| formula | space group | system | functional | remark | result | experiment |
|---|---|---|---|---|---|---|
| Sn2HfPbO6 | P4mm | - | mBJ | - | calculated Eg (direct) 3.139 eV | - |
| LaLuAl₂O₆ | No. 164 | - | DD-RSH-CAM | - | calculated Eg (direct) 6.779 eV | - |
| Ba2PdNiSb2 | P-6m2 | +2.4% biaxial strain in the (0001) plane, other dimensions held | DFT-PBEsol | - | net magnetic moment μ 0.07 μB per atom | - |
| La₅Nb₂O₁₂ | No. 12 | - | PBEsol+DMFT | - | maximum long-time d-shell magnetic moment in the paramagnetic phase 0.209 μ_B; largest instantaneous d-shell magnetic moment 1.414 μ_B; QP mass enhancement 1.337 | - |
| Zn₃Se₂Te | No. 119 | - | MN15-L | - | electron band mass 0.14 m_0 | - |
| In3TeS2 | P-3m1 | - | rev-vdW-DF2 | - | E_form -0.42 eV atom⁻¹ | - |
| A15 Zr₃Au | No. 223 | - | vdW-DF2 | - | electronic density of states near the Fermi level (within about 0.2 eV) 1.244 states/eV per atom | - |
| Zr₂Co₂Li | No. 71 | - | DFT-PBEsol | - | E_form -0.18 eV atom⁻¹ | - |
| Sc₄NiPt₃Cu₄Sn₄ | No. 215 | +2% equibiaxial strain in (001) | PET-OMat-S (machine-learned potential) | - | mean atomic volume 17.1 Å^3/atom | - |
| CoCu₂Al₄ | No. 12 | under biaxial strain of +3% in the (001) plane, other dimensions fixed | HISS | - | calculated energy band gap 0.00 eV | - |
| S | P21/c | -1.2% biaxial strain in the (100) plane | r2SCAN+D3(BJ) | - | elastic strain energy 0.549 meV per atom; avg. in-plane stress (+ = tension) -0.236 GPa | - |
| Zr₃TiS | No. 221 | - | MACE-MPA-0 (machine-learned potential) | - | Hill-averaged shear modulus GH 37.61 GPa; VRH-averaged elastic modulus E 101.0 GPa; elastic stiffness c11 229.8 GPa; elastic stiffness c12 45.45 GPa; elastic stiffness c44 18.53 GPa; polycrystalline Poisson's ratio ν (Hill average) 0.343 | - |
| monoclinic hafnia | No. 14 | - | MACE-MPA-0 (machine-learned potential) | - | energy relative to the fluorite phase -72.88 meV per atom | - |
| NaLaZr₂O₆ | No. 123 | - | MACE-MPA-0 (machine-learned potential) | - | lowest zone-centre optic mode frequency (negative when imaginary) -97.17 cm-1 | - |
| moissanite-6H (silicon carbide) | - | +2.25% [11̄00]/[112̄0] shear strain | PET-OMAD-S (machine-learned potential) | - | elastic strain energy 2.867 meV per atom; shear stress 3.955 GPa | - |
| NbMoCu₃Al₃ | No. 25 | ε_[001] = +2.4%, uniaxial | OFR2 | - | electronic density of states near the Fermi level (within about 0.2 eV) 0.585 states/eV per atom | - |
| Sn₄Pb₂S₃Te₃ | No. 6 | - | DFT-PBEsol | - | density ρ 6.734 g cm⁻³; avg. NN distance rNN 2.901 Å; lattice constant a 7.465 Å; b 4.300 Å; cell parameter along the c axis 10.51 Å; lattice parameter β (conventional cell) 90.09 degrees | - |
| AuS₂I | No. 20 | - | DD-r2SCANH | - | calculated energy band gap 1.31 eV | - |
| SrPb₂Te₃ | No. 164 | - | LDA (VWN) | - | mh* (harmonic average over directions) 0.254 m_0 | - |
| Sn2Cd3Se3Te2 | R-3m | - | DFT-r2SCAN | - | electronic density of states near the Fermi level (within about 0.2 eV) 0.146 states/eV per atom | - |
| InGa₄P₄Sb | No. 160 | - | DFT-PBEsol | - | calculated energy band gap 0.00 eV | - |
| Y₂STeH₂ | No. 164 | - | SevenNet-l3i5 (machine-learned potential) | - | mean atomic volume 17.6 Å^3/atom | - |
| Na₂BaSiSe₄ | No. 121 | - | rVV10 | - | mean atomic volume 28.4 Å^3/atom | - |
| RuW3C2N2 | P3m1 | - | DFT-HSE06 | - | E_form 0.09 eV atom⁻¹ | - |
| Ni₈Zn₅HgGe₂ | No. 65 | +2.4% equibiaxial strain in (001) | DFT-r2SCAN | - | longest Ni bond length in the first coordination shell 3.061 Å; εzz (z normal to the (001) plane) -3.333 % | - |
| ScCoC | No. 131 | AFM, alternating (001) planes | r2SCAN-L | doubtful | highest spin magnetic moment among all atomic sites 0.051 μ_B | - |
| MnAl₂TiO₆ | No. 146 | -1% equibiaxial strain in (0001) | DFT-HSE06 | not the ground state | εzz (z normal to the (0001) plane) 0.677 % | - |
| Cr₃FeCo₄ | No. 11 | - | PET-OMat-S (machine-learned potential) | - | polycrystalline transverse sound velocity 3.777 km s⁻¹; θD from the mean sound velocity 567.3 K | - |
| NbRuCoPt | Pmmm | +3% biaxial strain in the (001) plane | PET-OMat-S (machine-learned potential) | - | mean atomic volume 14.8 Å^3/atom | - |
| SnSiC₂ | No. 160 | - | r2SCAN+rVV10 | - | E_form 0.84 eV atom⁻¹ | - |
| montroydite (mercury(II) oxide) | - | -1.6% equibiaxial strain in (010) | PET-OMat-S+D3(BJ) (machine-learned potential) | - | mean atomic volume 16.6 Å^3/atom | unstrained HgO (Pnma): volume 16.07 Å³/atom (diffraction) |
| FeTi₂Ge₂ | No. 127 | - | DFT (LDA) | - | net magnetic moment μ 0.18 μB per atom | - |